HSE06@PBE gives Sn3Pb3SeS2Te3 (No. 8) a calculated minimum direct band gap of 0.628 eV.
HSE06@PBE predicts that InAl5N6 (P3m1) (at 20 GPa) has a calculated minimum direct band gap of 2.814 eV.
GW (G0W0@PBE) predicts that Ge2N2O (No. 36) has a calculated minimum direct band gap of 4.606 eV.
PBEsol predicts that ordered Sc0.5Al0.5N (No. 33) (biaxially strained by -0.75% in the (100) plane) has a calculated minimum direct band gap of 2.433 eV.
PBEsol predicts that CaMgAsBr (No. 25) has a calculated minimum direct band gap of 1.181 eV.
In the lab, AlAs (F-43m) shows a smallest direct gap of 3.02 eV (zincblende, 300 K, earlier measurement quoted from literature). GW (G0W0@LDA) predicts that zinc-blende AlAs (F-43m) has a calculated minimum direct band gap of 2.728 eV.
HSE03 gives Pb3ZrTi2O9 (lead zirconium titanium oxide) (No. 123) a calculated minimum direct band gap of 2.602 eV.
PBEsol predicts that ordered In0.25Ga0.375Al0.375N (No. 8) has a calculated minimum direct band gap of 1.264 eV.
GW (G0W0@PBE) gives C3Si (No. 156) ([0001]–[1-100] shear strain: +2.4%) a calculated minimum direct band gap of 4.527 eV.
PBE0 gives Ge3Si5 (P3m1) (+3.38% shear strain between [1-100] and [0001]) a calculated minimum direct band gap of 1.967 eV.
PBE gives Ba4CaO5 (I4/mmm) (+0.8% biaxial strain in the (100) plane) a calculated minimum direct band gap of 2.234 eV.
LDA gives B2NP (No. 38) a calculated minimum direct band gap of 1.156 eV.
HSE06 gives Si2CO6 (C222) a calculated minimum direct band gap of 7.952 eV.
HSE06 predicts that ordered Si0.5Ge0.5 (No. 166) (biaxially strained by -1% in the (0001) plane) has a calculated minimum direct band gap of 1.191 eV.
revPBE gives AgAu3O2 (silver gold oxide) (No. 166) a calculated minimum direct band gap of 1.049 eV.
revPBE gives ordered Sn0.5Ge0.25Si0.25O2 (No. 35) a calculated minimum direct band gap of 0.980 eV.
HSE06 predicts that KAgH2O2 (No. 6) has a calculated minimum direct band gap of 2.691 eV.
HSE06 gives a sheet of PtTe2 a calculated minimum direct band gap of 1.510 eV.
HSE06 gives Y2ScAlN4 (R-3m) (+1.5% biaxial strain in the (10-10) plane) a calculated minimum direct band gap of 2.376 eV.
r2SCAN gives Sc2GaAlO6 (P-6m2) a calculated minimum direct band gap of 4.010 eV.
HSE06@PBE predicts that ordered Ga0.5Al0.5As0.5Sb0.5 (No. 156) has a calculated minimum direct band gap of 0.980 eV.
HSEsol gives SrSnO2 (strontium tin oxide) (No. 99) a calculated minimum direct band gap of 2.020 eV.
optB88-vdW gives ordered Sn0.25Ge0.25Si0.5O2 (No. 44) a calculated minimum direct band gap of 2.192 eV.
When LiTaO3 (R3c) is measured, the smallest direct gap is 4.9 eV (298 K). GW (G0W0@PBEsol) predicts that ilmenite-type LiTaO3 (R-3) has a calculated minimum direct band gap of 6.450 eV.